According to GGA-PBE, the (001) facet of WMo6 (C2/m) (15.7 Å thick layer) has a near-Fermi-level density of states (DOS, window half-width ≈ 0.2 eV) of 0.793 states/eV per atom. At the GGA-PBE level, the (0001) facet of Y2O3 (R-3c) (10.1 Å thick layer) shows a nearest-neighbor distance averaged over all atoms of 2.174 Å, a vertical distance between the film's topmost and bottommost nuclei of 8.693 Å and a closest atom–atom distance of 2.068 Å. At the rSCAN level, PdGa5 (I4/mcm) (remark: doubtful) shows a near-Fermi-level density of states (DOS, window half-width ≈ 0.4 eV) of 0.219 states/eV per atom. According to CHGNet 0.3.0 (machine-learned potential), the (11-20) surface of KCrS2 (R-3m) (7.2 Å film) has a specific surface energy of 0.25 J/m^2. At the GGA-PBE level, tetragonal PbTiO3 shows a lattice constant a of 3.839 Å, a lattice constant c of 4.782 Å, a theoretical density of 7.141 g/cm³, a nearest-neighbor distance averaged over all atoms of 1.990 Å and a mean interatomic distance between lead and its 12 nearest neighbouring atoms of 2.931 Å. In the lab, PbTiO3 (P4mm) shows a = 3.9, c = 4.14 Å (tetragonal perovskite (E2_1)) and a density of 7.94 g/cm³ (tetragonal, calculated from crystal structure). According to PET-OMat-S (machine-learned potential), a neutral Ta(Ti) center (site 1 of 2) in TaTi3N4 (P-3m1) (32-atom cell, μ_i = μ_i(pure element)) has an E_f of 0.65 eV. At the rSCAN level, the (001) facet of γ-SnF2 (12.4 Å thick layer) (remark: doubtful: it includes the strain energy of another functional's geometry) shows a specific surface energy of 0.09 J/m^2. According to PBE+D3(BJ), HfSTe (P-1) (remark: doubtful: it relaxed to a cell whose proportions differ from the given one's by over 8%) has a near-Fermi-level density of states (DOS, window half-width ≈ 0.4 eV) of 0.148 states/eV per atom. At the HSE level, AlGaB2N2As2 (Pmm2) (remark: doubtful: it includes the strain energy of another functional's geometry) shows a formation energy referenced to the P-6m2 phases of AlBNAs and GaBNAs of -1.223 meV per atom. According to GFN1-xTB (tight binding), Si3Ge2C3 (Fmm2) has a volume of 14.2 A^3/atom. According to r²SCAN, Ga3Al5Sb2As6 (Cm) has a harmonic mean of the directional hole effective masses of 0.184 m₀ and a formation energy referenced to the Cm phases of Ga3Al5Sb8 and Ga3Al5As8 of 19.67 meV per atom. At the GGA-PBE level, the (11-20) facet of Ca3SSe2 (P-6m2) (10.2 Å thick layer) shows a calculated smallest direct gap of 2.284 eV. According to GGA-PBE, a sheet of HfSeTe has a vacuum work function of 4.74 eV. According to EAM (force field), the (101) facet of gamma-TiCu (P4/nmm) (11.1 Å thick layer) has a specific surface energy of 1.65 J/m^2. According to GGA-PBE, Heusler TiFe2Sn has a lattice constant a of 6.041 Å. Experiment gives it a = 6.065 Å (L2_1 full Heusler, 300 K, synchrotron powder XRD). According to DFT-LDA, the (110) facet of Li2AuGa (F-43m) (10.9 Å thick layer) has a near-Fermi-level density of states (DOS, window half-width ≈ 0.2 eV) of 0.354 states/eV per atom. At the GFN1-xTB (tight binding) level, ordered Sn0.75Ge0.25 (I-42d) shows an alloy formation energy referenced to the I41/amd phases of tin and germanium of -292.6 meV per atom. At the GGA-PBE level, the (110) facet of NiCuAl2 (P4/mmm) (6.2 Å thick layer) shows a nearest-neighbor distance averaged over all atoms of 2.496 Å, a vertical distance between the film's topmost and bottommost nuclei of 4.282 Å and a closest atom–atom distance of 2.416 Å. At the PW91 level, a neutral As vacancy (3-fold site) in a sheet of As2Se3 (30-atom cell) (remark: doubtful) shows a vacuum work function of 5.21 eV. According to r²SCAN, a sheet of Pt4Se3STe4 (remark: doubtful) has an EA of 4.88 eV. According to GGA-PBE, a neutral N(i) center in delta′-NbN (P63/mmc) (36-atom cell, Nb-rich growth conditions) (remark: doubtful: it includes the strain energy of another functional's geometry) has an E_f of 7.14 eV. According to MACE-MPA-0 (machine-learned potential), a neutral S(Se) center (site 1 of 2) in ordered CdSe0.5S0.5 (P-4m2) (24-atom cell, μ_i = μ_i(pure element)) has an E_f of -0.01 eV. According to GGA-PBE, P substituting for Se in WMoSe2Te2 (P-6m2) (12.5% P) has a calculated maximum gap around the Fermi energy of 0.394 eV and a calculated electronic gap between occupied and empty levels of 0.000 eV. At the DFT-LDA level, the (110) facet of CoAuSi2 (Pmc21) (9.0 Å thick layer) (remark: doubtful: it includes the strain energy of another functional's geometry) shows a specific surface energy of 1.49 J/m^2.